Calculations on ordered CuBS1.5Se0.5 (space group No. 7) (+3% uniaxial strain parallel to [100]) with PBEsol yield a mean atomic volume of 14.7 A^3/atom.
With PET-OMat-S (machine-learned potential), we obtain for CaTiN2 (space group No. 59) a mean atomic volume of 13.6 A^3/atom. Experimentally, it has a volume of 13.41 Å³/atom (293 K, diffraction).
With HISS, we obtain for NiCuIn2 (space group No. 187) a mean atomic volume of 17.0 A^3/atom.
Calculations on Ta4As5 (space group No. 87) with PBEsol yield a mean atomic volume of 18.2 A^3/atom.
With LDA, we obtain for Ga2AlN2P (space group No. 44) (biaxially strained by +0.5% in the (010) plane) a mean atomic volume of 13.7 A^3/atom.
With r²SCAN+SOC, we obtain for Sc5Ge3 (space group P63/mcm) (+3% biaxial strain in the (0001) plane) a mean atomic volume of 21.1 A^3/atom.
With SevenNet-l3i5 (machine-learned potential), we obtain for Ta8Co (space group I4/mmm) a mean atomic volume of 17.4 A^3/atom.
With BEEF-vdW, we obtain for Sr2PdGa3 (space group No. 194) a mean atomic volume of 22.8 A^3/atom.